[SevenNet-l3i5 (machine-learned potential)] tetragonal C3HfNbTa [I4mm]: lowest zone-center optical phonon frequency (negative if imaginary) = 108.4 1/cm
[PET-MAD-S 1.6 (machine-learned potential)] TaVO5 [I4mm]: mean atomic volume = 16.9 A^3/atom [lab value: TaVO5 (Pnma): volume 16.19 Å³/atom (diffraction)]
[PET-MAD-S 1.6+D3(BJ) (machine-learned potential)] 2H-WSSe [P63mc]: mean atomic volume = 19.2 A^3/atom
[PBEsol] orthorhombic Cr3Fe3Ge2 [Amm2]: DOS near EF (about ±0.2 eV) = 0.916 states/eV per atom, spin polarization near EF = 1.19 %, highest spin moment of any atom = 1.946 μ_B
[LDA] tetragonal C2WZr [P4/mmm]: mean atomic volume = 11.1 A^3/atom
[LDA] hexagonal Co6TaW [P-6m2], +1.5% biaxial strain parallel to (0001), zero out-of-plane strain: nearest-neighbor distance averaged over all atoms = 2.461 Å, distance from tungsten to the closest atom in its first coordination shell = 2.530 Å, distance from tungsten to the furthest atom in its first coordination sphere = 2.555 Å
[PBEsol+D3] BN, 2D form: valence band maximum below the vacuum level = 5.90 eV
[HSE06] trigonal ordered InTe0.25Se0.25S0.5 [P3m1]: calculated minimum vertical band gap = 0.789 eV
[LDA] scrutinyite-type O2Sn (remark: doubtful): harmonic mean of the directional hole effective masses = 2.188 m₀
[PBE] monoclinic ordered Hf0.8Ti0.2O2 [C2/m], lattice parameters set to Hf4ZrO10 values: calculated band gap = 1.76 eV
[rev-vdW-DF2] hexagonal ordered Cd0.5Mg0.5S [P-6m2]: ρ = 3.132 g cm⁻³, nearest-neighbor distance averaged over all atoms = 2.447 Å, lattice parameter a = 4.198 Å, lattice parameter c = 13.96 Å, average first-shell bond length around the S site = 2.490 Å
[PET-OMat-S (machine-learned potential)] tetragonal ordered Zr0.5Hf0.5O2 [P-4m2], (001) in-plane biaxial strain of +2%: E_strain = 15.13 meV/atom, mean biaxial stress (tension positive) = 10.25 GPa